TaNb3Pt2Si4 in #8, using the TaNb3Ni2Si4 cell parameters by GAM -> computed band gap 0.00 eV
Au5BiO5 in C2/m by HSE06 -> computed band gap 0.00 eV
Ba2HfMoO6 in #225 by MN12-SX -> computed band gap 0.00 eV
Na6O2ClBr in #65 by HSE06 -> computed band gap 3.32 eV
HgCd3Se2Te2 in #160, using the HgZn3Se2Te2 cell parameters by HSE06 -> computed band gap 0.86 eV
Mn in P63/mmc, at 10 GPa by LDA -> computed band gap 0.00 eV; vs expt.: Mn (phase not stated) at ambient pressure: band gap 0 eV (a metal, no gap)
Pb4CaTe5 in #166 by HSE06 -> computed band gap 1.41 eV
Sc4GaC2Pb in #187 by HSE06 -> computed band gap 0.00 eV
La3Ag2NiGa2Sn in #8 by r²SCAN+rVV10 -> computed band gap 0.00 eV
Sb8O8Te3S in #123 by PBEsol -> computed band gap 0.00 eV
NbMo6Cr in #65 by HISS -> computed band gap 0.00 eV
Sr2Pb2Mg2P2BiSb in Cm by HSE06 -> computed band gap 0.71 eV
ScAl6GaN8 in #156 by HSE06 -> computed band gap 4.05 eV
PtPd2Sn in P4/mmm by HSE06 -> computed band gap 0.00 eV
Sc4BSb2 in I4/mmm, -2% biaxial strain in the (100) plane by r2SCAN -> computed band gap 0.00 eV
TiCoPtAl in Pmma, +1.5% uniaxial strain along [010] by HSE06 -> computed band gap 0.00 eV
Ag2HfS2Se in #12, -2% [010] uniaxial strain by HSE06 -> computed band gap 1.86 eV
Nb2Se3 in #11, under +4.5% shear between [001] and [010] by HSE06 -> computed band gap 0.00 eV; vs expt.: unstrained Nb2Se3 (P21/m): band gap 0 eV (a metal, no gap)
Li4NCl in R-3m by PBE0@PBE -> computed band gap 3.54 eV
brucite-type H2CoO2 by HSE06 (remark: doubtful: the run may have ended in a false, metastable or unconverged electronic or spin state) -> computed band gap 0.00 eV
C11H20N2O3 in #1 by optB86b-vdW -> computed band gap 4.70 eV
Lu4Co2NiZn in #166, using the Sc4Co2NiZn cell parameters by HSE03 -> computed band gap 0.00 eV
calcium zirconate in #140 by HSE06 -> computed band gap 5.42 eV
Co4Ni3Pt in #10 by vdW-DF2 -> computed band gap 0.00 eV